Calculated properties

1. Na3WN3 in Cc: PBE unit-cell parameter a 13.84 Å, b 11.12 Å, unit cell dimension c 6.431 Å, density 4.448 g/cm3, average nearest-neighbour interatomic distance 2.108 Å, angle between the a and c axes of the conventional cell 117.1 degrees; vs observed: a = 13.81, b = 10.983, c = 6.395 Å (diffraction, on the paper's own axes)